Ti2SSe2Te in #156, substitutional niobium on the titanium site (NbTi) (next to 3 Se and 3 Te), on 1 of 8 sublattice sites; rev-vdW-DF2; density of states within about 0.4 eV of the Fermi level 0.643 states/eV per atom
HfSeTe in #156, substitutional bismuth on the selenium site (BiSe), on 1 of 9 sublattice sites; PBE+D3(BJ); density of states within about 0.4 eV of the Fermi level 0.297 states/eV per atom
ordered Mg0.25Zn0.75O in #8, (010) facet, 8.1 Å thin film; SevenNet-0 (machine-learned potential); surface energy 1.01 J/m²
HfVO4 in #65, (010) facet, 13.2 Å thin film; PBEsol; surface energy 0.65 J/m²
LuOF in R-3m, (0001) surface, 6.2 Å film; LAK; ionization potential 6.84 eV
ordered W0.5Mo0.5 in #65, (010) facet, 8.9 Å thin film; PBE (remark: doubtful: it includes the strain energy of another functional's geometry); surface energy 3.09 J/m²
FeB-type TiSi; r²SCAN; formation energy -0.80 eV per atom [expt.: formation enthalpy -39.2 kcal/mol (298 K)]
diamond (C); BLYP; volume 6.0 Å³ per atom [expt.: volume 5.67 Å³/atom (303 K, diffraction)]
ordered GaSe0.5S0.5 in #187, substitutional chlorine on the sulfur site (ClS), on 1 of 8 sublattice sites; vdW-DF-cx (remark: doubtful: the moment doesn't fit the electron count, so bands are partly filled on this k-mesh); net spin moment of the cell 0.560 μB; largest spin moment on one atom 0.099 μB
KAg2AsO4 in #121, (100) facet, 8.8 Å thin film; r²SCAN; electron affinity 4.40 eV
HfZr2TiS4O4 in C2; MACE-MPA-0+D3(BJ) (machine-learned potential) (remark: doubtful: the cell and its end members may not have kept one structure); energy of mixing from HfZr2TiO8 and HfZr2TiS8 in the C222 structure 160.1 meV/atom
ZrN in #194, neutral oxygen interstitial defect (O_i), zirconium-rich, 36 atoms/cell; PBEsol (remark: doubtful: it includes the strain energy of another functional's geometry); formation energy -1.16 eV